crystal	symmetry	system	functional	remark	result	observed
BGO (bismuth germanate)	-	-	a photodiode's simulation (drift-diffusion, with HSE06's gap and AMSET on r2SCAN's bands)	-	bandwidth (BW) as a photodiode 0.98 GHz; bandwidth-efficiency product 0.98 GHz; saturation current density J_sat 123.5 A/cm²; quantum efficiency η at λ = 248 nm 100 %	-
Zr5Cu6	Cmmm	(131) surface	r²SCAN	-	E_surf 1.62 J/m^2	-
CdZn4Te5	P3m1	-	strained cells' stresses (r2SCAN+rVV10)	-	AMSET input longitudinal modulus 78 GPa	-
MnFe8	I4/mmm	(100) surface	r²SCAN	-	E_surf 2.27 J/m^2	-
TlSe-type thallium indium ditelluride	-	-	r2SCAN+rVV10	-	magnetization M 0.00 μB per atom	-
lithium thiogallate	Pna21	-	Boltzmann equation in r2SCAN	-	fraction of the phonon thermal conductivity carried by interband tunneling at 300 K (r2SCAN BTE) 1.00 %; ratio of maximum to minimum directional lattice thermal conductivity at 300 K from the Boltzmann transport equation with the r2SCAN functional 1.26; minimum over directions of the lattice thermal conductivity κ_l at 300 K from r2SCAN Boltzmann transport 10.68 W/mK; mean relative phonon linewidth at 300 K (BTE, r2SCAN) 0.90 %; κ_l,avg at T = 300 K (r²SCAN) 11.9 W/mK	thermal conductivity = 10.06 W/(m K) (along c, 296.6 K, laser flash)
Li2BeSiS4	I-4	-	r²SCAN	-	mass density 2.09 g/cc; energy above the lowest-energy combination of other phases -12 meV/atom; cohesive energy 4.15 eV/atom	-
Rb2SiAs2	Ibam	-	r²SCAN	-	highest principal lattice thermal conductivity (LTC) at 300 K from an r2SCAN phonon BTE calculation 2.47 W/mK	-
double perovskite strontium nickel molybdate	I4/m	-	Boltzmann equation in the hybrid HSE06	without scattering by spins	ratio of the largest to the smallest principal lattice thermal conductivity at 300 K calculated with the HSE06 hybrid functional 1.12; phonon thermal conductivity κ_ph at 300 K in the direction of poorest heat conduction, calculated with HSE06 2.27 W/mK; average lattice thermal conductivity at 300 K from the Boltzmann transport equation (HSE06) 2.36 W/mK	-
Zn3Mn9O16	P-4m2	-	r²SCAN	-	volume per atom 10.8 Å^3/atom	-
NaCd2InTe4	I-42m	-	HSE06	-	computed bandgap energy 1.76 eV	-
La6WO12	R-3	-	Boltzmann equation in r2SCAN	-	fraction of the phonon thermal conductivity carried by interband tunneling at 300 K (r2SCAN BTE) 12.13 %; ratio of maximum to minimum directional lattice thermal conductivity at 300 K from the Boltzmann transport equation with the r2SCAN functional 1.23; minimum over directions of the lattice thermal conductivity κ_l at 300 K from r2SCAN Boltzmann transport 3.25 W/mK; mean relative phonon linewidth at 300 K (BTE, r2SCAN) 2.78 %; lattice thermal conductivity (κ_xx + κ_yy + κ_zz)/3 at 300 K (r2SCAN, BTE) 3.50 W/mK	-
ZnIn3AsSe4	P1	-	derived from AMSET without the carriers' screening of phonons (r2SCAN's bands fitted to HSE06's, with spin-orbit coupling), and from the phonons' Boltzmann equation (r2SCAN+rVV10)	-	figure of merit zT at 600 K and optimal hole doping, with κ_l scaled from its 300 K value 0.248	-
cadmium diarsenide	P-3m1	-	HSE06	-	computed bandgap energy 0.00 eV	CdAs2 (I4122): band gap = 1.0 eV (approximate value, crystalline)
In2GeSe	I-42d	(110) facet	r2SCAN+rVV10	-	ionization energy 4.98 eV	-
Ta7B4C4	Immm	(001) facet	r²SCAN	-	work function Φ 3.08 eV	-
MgAl2	Fd-3m	-	r²SCAN	-	volume per atom 18.4 Å^3/atom	-
Ba3Zn2Sb4	C2/m	-	r2SCAN+rVV10	-	mass density 5.75 g/cc; energy above the lowest-energy combination of other phases 10 meV/atom; cohesive energy 3.28 eV/atom; N(E_F) 0.10 per eV per atom	-
CaPtZn2	Cmcm	(010) facet	r²SCAN	-	E_surf 0.75 J/m^2	-
stannite CuZn2InS4	I-42m	-	r²SCAN	-	ε_∞ (r2SCAN) 6.57	-
In3AsS3	Cm	-	r2SCAN+rVV10	-	volume per atom 27.3 Å^3/atom	-
Cu2SiTe2Se	Cc	-	r2SCAN+rVV10	-	magnetization M 0.00 μB per atom	-
TbAl2Si2	P-3m1	-	r²SCAN	-	phonon-limited resistivity at 300 K along the most conductive direction (r2SCAN, with any spin-orbit correction) 10.86 μΩ·cm	-
CaGa2Te4	Cccm	-	r²SCAN	-	volume per atom 31.9 Å^3/atom	-
Cu2MoO5	C2/m	-	Boltzmann equation in r2SCAN+U	without scattering by spins	lattice thermal conductivity anisotropy κ_max/κ_min at 300 K (r2SCAN+U, BTE) 2.86; lattice thermal conductivity along the least conductive direction at 300 K (BTE, r2SCAN+U) 1.17 W/mK; r2SCAN+U BTE lattice thermal conductivity κ_lat at 300 K, averaged over x, y and z 1.99 W/mK	-
Zr2Mo2C3	R-3m	-	r²SCAN	-	formation enthalpy -0.56 eV/atom	-
Mg3MoN4	Pmn21	(110) facet	r2SCAN+rVV10	-	E_surf 1.44 J/m^2	-
hexagonal La(OH)3	P63/m	-	r²SCAN	-	bulk modulus B 63 GPa	-
CuAlSiSe4	I-4	temperature: 300	HSE06	-	lattice part of the thermal conductivity parallel to c at 300 K (Boltzmann transport theory, HSE06 hybrid DFT) 6.16 W/mK	-
MnFe2Sn3	Cmmm	(010) facet	r²SCAN	-	work function Φ 4.36 eV	-
CuNbN2	R-3m	-	r2SCANh	-	computed bandgap energy 1.08 eV	optical gap = 1.3 eV (optical absorption onset)
chalcopyrite copper gallium sulfide	I-42d	-	HSEsol	-	magnetization M 0.00 μB per atom	-